Formula; Symmetry; System; measured; Method; Result
VMn2BiO7; Cm; under biaxial strain of +2% in the (001) plane, other dimensions fixed; -; DFT (PBE); "largest spin moment on one atom 3.635 μB; energy relative to the unstrained cell 7.860 meV/atom; mean in-plane stress, positive in tension 5.178 GPa"
MoWS4; Pm; -; -; PBE+D3(BJ); volume 17.6 Å³ per atom
Ta3Hf4; Imm2; under 3 GPa pressure; -; DFT-LDA; density of states within about 0.2 eV of the Fermi level 1.260 states/eV per atom
face-centered cubic Pt; -; -; volume = 15.08 Å³/atom (diffraction); GFN1-xTB (tight binding); volume 17.3 Å³ per atom